Calculated properties

compound, symmetry, case, theory, remark, result, experimental value
KCsSb3, "Fmmm, No. 69", "point defect V_{K}^0, 30-atom supercell, elemental reference states", DFT (PBEsol), -, ΔE_f 2.0 eV, -
Cd4SSe2Te, Amm2, -, DFT (PBEsol), doubtful: the gap is so narrow that the bands may be crossed or inverted, computed energy band gap 0.1 eV, -
PdCoP, "P4/nmm, No. 129", "(100) surface, 3.6 Å thick", DFT (LDA), doubtful, work function Φ 5.1 eV, -
Ir3MnLa2P4, "P-4m2, No. 115", "point defect Mn_{P}^0 (site 1 of 3), simulation box of 30 atoms", DFT (r2SCAN), -, average outward displacement of the defect's nearest neighbors 0.074 angstrom; largest displacement of a host atom 0.145 angstrom, -
Hf4C2SbAs, "P-6m2, No. 187", "(11-20) surface, 5.1 Å thick", r2SCAN+D3(BJ)-ATM, -, work function Φ 3.9 eV, -
NiAs-type IrSn, P63/mmc, "Mn substituting for Ir, 16.7% Mn", SCAN+rVV10, -, density of states within about 0.4 eV of the Fermi energy 0.473 states/eV per atom; electron spin polarization in an energy window around E_F -16.12 %; M_tot per cell 3.956 μB; largest atomic spin magnetic moment 3.867 μB, -
ordered Ga0.5Al0.5Bi, "R3m, No. 160", "(11-20) surface, 11.2 Å thick", N12, doubtful: it includes the strain energy of another functional's geometry, surface formation energy 0.3 J/m², -
Al3Zn2NiY3, "P-62m, No. 189", "(10-10) surface, 12.0 Å thick", DFT (r2SCAN), -, surface formation energy 1.4 J/m², -
Ga4In2Te5Se, -, "point defect Sb_{Te} (site 3 of 5) in a sheet, 1-in-15 replacement", r2SCAN+D4, doubtful, M_tot per cell 0.500 μB; largest atomic spin magnetic moment 0.137 μB, -
ZnCu2SiSe2Te2, "C2, No. 5", -, hybrid DFT (HSE06), -, computed maximum bandgap in the neighbourhood of the Fermi energy 1.376 eV; computed energy gap between occupied and unoccupied states 1.376 eV, -
Sn2CaS4, "Ama2, No. 40", -, DFT (LDA), -, computed maximum bandgap in the neighbourhood of the Fermi energy 1.456 eV; computed energy gap between occupied and unoccupied states 1.456 eV, -
AuRhNb6, "Pm-3, No. 200", "point defect Zr_{Nb}, 1-in-24 replacement", DFT (r2SCAN), -, density of states within about 0.4 eV of the Fermi energy 0.934 states/eV per atom, -
Au2SrGe2, "P4/nmm, No. 129", "(110) surface, 8.9 Å thick", hybrid DFT (HSE06), doubtful: it includes the strain energy of another functional's geometry, surface formation energy 0.8 J/m², -
AlNi, "I41/amd, No. 141", "point defect Ga_{Al}, 1-in-18 replacement", DFT (r2SCAN), -, length of lattice vector a 3.469 angstrom; unit cell dimension c 7.898 angstrom; mean dopant-site bond length (CN = 12) 2.574 angstrom; volume change per atom 0.039 %, -
BiAgSr, "R-3m, No. 166", "(11-20) surface, 10.0 Å thick", DFT (PBEsol), -, surface formation energy 0.6 J/m², -
SnSr2O4, "P42/ncm, No. 138", "point defect Ir_{Sn}, 1-in-4 replacement", sX-LDA, -, computed maximum bandgap in the neighbourhood of the Fermi energy 1.558 eV; computed energy gap between occupied and unoccupied states 1.558 eV; M_tot per cell 1 μB; largest atomic spin magnetic moment 0.748 μB, "undoped SnSr2O4 (Cmce): optical gap 4.6 eV (roughly, at an unstated temperature, by optical absorption)"